Simulation summary

We ran r²SCAN+U fit to orders, Monte Carlo on BaCoO2 (P3121) (transition: Néel) and found that its Néel point from a spin-model fit to magnetic orders is 176 K. As measured, it has a Néel temperature of 335 K (by magnetic susceptibility, on a powder).